Calculated properties

crystal	space group	case	functional	remark	volume per atom [Å³ per atom]	lab value
WNb	#65	under 10 GPa	OFR2	-	15.9	-
ordered Sn₀.₁₂₅Si₀.₃₇₅Ge₀.₅	#156	-	r²SCAN	-	23.1	-
MgCa₇Si₄	#215	-	GGA-PBEsol	-	28.6	-
fluorite-type PtAl2	Fm-3m	+2.4% uniaxial strain along [111]	MS1	-	17.3	unstrained PtAl2 (Fm-3m): volume 17.20 Å³/atom (diffraction)
InZnRh₂	#123	(110) biaxial strain, ε = -2%	PET-OMat-S (machine-learned potential)	-	15.0	-
PdHf	#51	-	PET-OMAD-S (machine-learned potential)	doubtful: it relaxed to a cell whose proportions differ from the given one's by over 8%	17.5	-
Sn₂Pb₃MgTe₆	#12	under 8 GPa	r2SCAN+rVV10	-	28.1	-
PtZr₄Ge	#97	-	LDA	-	19.1	-
Nb₃WSSe₇	#156	-	r2SCAN+D3(BJ)	-	21.5	-
Al5P2As2Sb	R3m	-	rVV10	-	24.0	-
Sc2TaAsO8	Cmmm	-	AM05	-	11.2	-
Ag3As11	Cm	-	PET-OMat-S (machine-learned potential)	-	25.8	-
SrBiAgSe3	Cmcm	-	MACE-MPA-0 (machine-learned potential)	-	27.1	-
Ga₄Ti₂Lu	#139	+3.6% axial strain in the [001] direction	GGA-PBEsol	-	17.1	-
BaCuSn	P4/nmm	-	r2SCAN+SOC	-	28.9	-
TaMo3CN	Cm	-	r²SCAN	-	12.5	-